Computed values

Ga2S2Te (I41md) (+2.4% (001) biaxial strain) was studied in r2SCAN+D3(BJ), where its effective mass of electrons equals 0.46 m0. Ni4SiGe3 (P21/m) (+1.6% (010) biaxial strain) was studied in LDA, where its first-shell Ni bond distance (max.) equals 2.813 Å and its strain component in the direction normal to (010) equals -2.428 %. Sc5In3N8 (Pmm2) (+2.4% uniaxial strain along [010], other dimensions held) was studied in r2SCAN, where its effective mass of electrons equals 0.37 m0. Li2NaPb (Fm-3m) was studied in PBE, where its mass density equals 4.658 g/cm³, its average nearest-neighbor distance ⟨d_NN⟩ equals 3.046 Å, its a-axis length equals 7.034 Å and its mean bond length between the Na site and its 8 nearest neighbours equals 3.046 Å. TiHfS4 (Cmmm) was studied in PET-OMAD-S (machine-learned potential), where its formation enthalpy equals -1.4 eV atom⁻¹. NaNbN2 (R-3m) ([1-100] axis strained uniaxially by +2%) was studied in optB88-vdW, where its strain-induced change in total energy equals 5.393 meV atom⁻¹ and its uniaxial stress σ (positive in tension) equals 7.091 GPa. CdSe (Fm-3m) (started as Pmmn) was studied in PBE+D3(BJ), where its atomic volume equals 23 Å^3/atom. Experimentally, CdSe (P63mc) has a volume of 28.05 Å³/atom (diffraction). ScAlO3 (R32) (+1.5% biaxial strain in the (11-20) plane, other dimensions held) was studied in PBEsol, where its strain-induced change in total energy equals 6.206 meV atom⁻¹ and its mean in-plane stress σ_∥ (positive = tensile) equals 6.653 GPa. Cd3STe2 (P-3m1) was studied in optB88-vdW, where its calculated band gap E_g equals 0.0 eV. Within PBE, CuCl (P4/nmm) (remark: doubtful: it includes the strain energy of another functional's geometry) is found to have an energy relative to the rock-salt phase of -142.5 meV atom⁻¹. Within r2SCAN, InAlS3 (R-3) is found to have an effective mass of electrons of 0.17 m0. Within PBE, LiRu2Tl (I4/mmm) is found to have a formation enthalpy of 0.4 eV atom⁻¹. Within PBEsol, YScN2 (C2/m) (+3% biaxial strain in the (001) plane, other dimensions held) is found to have an average nearest-neighbor distance ⟨d_NN⟩ of 2.296 Å, a minimum first-shell distance around N of 2.248 Å and a first-shell N bond distance (max.) of 2.464 Å. Within r2SCAN, an isolated sheet of Sn2Ge2P2IBr (under an in-plane biaxial strain of -0.75%) (remark: doubtful) is found to have a valence band maximum below the vacuum level of 5.3 eV. TiSiO4 (Cmmm) ([100] axis strained uniaxially by +1.6%) was studied in PBE (remark: without LO-TO splitting), where its highest Γ-point phonon frequency equals 819 cm⁻¹. Within AM05, rock-salt RbCl (Fm-3m) is found to have an effective mass of electrons of 0.44 m0. Experiment gives it an electron mass of 1.03 m_e (polaron mass, cyclotron resonance). GeCTe4 (C2) was studied in PBE, where its formation enthalpy equals 0.5 eV atom⁻¹. ScInAl2O6 (R3) (+1% (10-10) biaxial strain) was studied in PBEsol, where its strain-induced change in total energy equals 1.738 meV atom⁻¹ and its mean in-plane stress σ_∥ (positive = tensile) equals 3.095 GPa. MnFeNi6 (P4/mmm) was studied in SevenNet-0 (machine-learned potential), where its arithmetic mean of the Voigt and Reuss shear moduli equals 57.72 GPa, its Young's modulus (Voigt–Reuss–Hill average) equals 155.7 GPa, its c11 equals 222.8 GPa, its c12 equals 145.1 GPa, its c13 equals 146.7 GPa and its c33 equals 221.1 GPa. Within LDA, Nb2SSe2Te (P3m1) (P3m1 atomic arrangement with 27% mixed pairs) (remark: doubtful: it includes the strain energy of another functional's geometry) is found to have a relative energy taking the P3m1 atomic ordering with 8% unlike-species pairs as zero of -3.017 meV atom⁻¹. LuCdSn (F-43m) was studied in PBEsol, where its c44 equals 8.57 GPa, its isotropically averaged Drude plasma energy equals 5.117 eV, its direction-averaged resistivity scaling figure of merit (ρ_0λ) equals 12.32 10⁻¹⁶ Ω m², its Poisson's ratio (Voigt–Reuss–Hill average) equals 0.426, its polycrystalline longitudinal elastic wave velocity v_l equals 2.800 km/s and its transverse wave speed c_T in a polycrystalline solid equals 1.002 km/s. ScGaAl2N4 (Pm) (+1.5% uniaxial strain along [010]) was studied in HSE06, where its calculated lowest direct bandgap equals 4.423 eV. Sc5VN6 (P-3m1) was studied in PET-OMat-S (machine-learned potential), where its arithmetic mean of the Voigt and Reuss shear moduli equals 156.8 GPa, its Young's modulus (Voigt–Reuss–Hill average) equals 372.7 GPa, its c11 equals 405.9 GPa, its c12 equals 98.98 GPa, its c13 equals 88.58 GPa and its c33 equals 429.3 GPa. Within PBEsol, an isolated sheet of SbNbTe4 (+1% in-plane uniaxial strain perpendicular to the shortest lattice vector) is found to have an a-axis length of 3.665 Å, a cell parameter along the b axis of 6.236 Å, an average nearest-neighbor distance ⟨d_NN⟩ of 2.861 Å, a thickness t measured between outermost atomic centres of 4.736 Å, a minimum first-shell distance around Sb of 2.929 Å and a first-shell Sb bond distance (max.) of 3.290 Å.